DFT results

Formula & Symmetry & System & Theory & Energy of formation [eV per atom] & lab value \\
\hline
NiCr$_2$S$_2$Cl$_4$ & P-1, #2 & - & r2SCAN meta-GGA & -1.1 & - \\
cubic Ce₃TlN & Pm-3m, cubic & - & r2SCAN meta-GGA & -0.9 & - \\
LiNiRuO4 & C2 & - & r2SCAN+U & -1.5 & - \\
NbNi8 & I4/mmm & - & GGA-PBE & -0.1 & - \\
PbVO$_3$Cl & Pnma, #62 & - & r2SCAN+rVV10 & -2.1 & - \\
Tl$_3$ScCl$_6$ & P2$_1$/c, #14 & - & r2SCAN+rVV10 & -1.8 & - \\
Mo2N2ICl5 & P-1 & - & r2SCAN+D4 & -0.8 & - \\
TaMoC & P3m1, #156 & nonmagnetic calculation & r2SCAN meta-GGA & -0.4 & - \\
TlSnAs$_2$ & P3m1, #156 & - & r2SCAN meta-GGA & 0.1 & - \\
AlF3 & Fd-3m & no spin & r2SCAN meta-GGA & -3.9 & AlF3 (R-3c): formation enthalpy = -1510.4 kJ/mol (single crystal, 298.15 K, fluorine combustion calorimetry) \\
CsScCrF$_6$ & I-4m2, #119 & - & r2SCAN+U & -3.5 & - \\
Ti$_3$NbC$_4$ & I4/mmm, #139 & - & r2SCAN meta-GGA & -0.9 & - \\
ZrMnSi & P4/nmm, #129 & - & r2SCAN+rVV10 & -0.7 & - \\
rock-salt AgCl & Fm-3m & - & HSE06 hybrid DFT & -0.6 & formation enthalpy = -127.1 kJ/mol, or -0.6587 eV/atom (298 K) \\
Ca$_2$(CN$_2$)Te & C2/m, #12 & - & r2SCAN+rVV10 & -1.3 & - \\
MgCr3S4 & C2/c & - & r2SCAN meta-GGA & -1.0 & - \\
NiMnO$_2$(OH)$_2$ & P2$_1$/c, #14 & - & r2SCAN+rVV10 & -1.5 & - \\
ZnC2O4 & C2/m & - & r2SCAN meta-GGA & -1.2 & ZnC2O4 (P21/c): formation enthalpy = -984.7 kJ/mol (powder) \\
BaF2 & P21/m & - & GGA-PBE & -3.8 & BaF2 (fluorite, Fm-3m): formation enthalpy = -1209 kJ/mol \\
Pt$_5$P$_2$ & C2/c, #15 & nonmagnetic calculation & GGA-PBE & -0.2 & - \\
Th3BC & C2/m & - & r2SCAN meta-GGA & -0.3 & - \\
K$_2$PtAs$_2$ & Cmmm, #65 & - & r2SCAN+rVV10 & -0.5 & - \\
MnCrI$_4$ & P-1, #2 & - & r2SCAN+U & -0.7 & - \\
RbVF3 & Pm-3m & - & GGA-PBE & -2.6 & - \\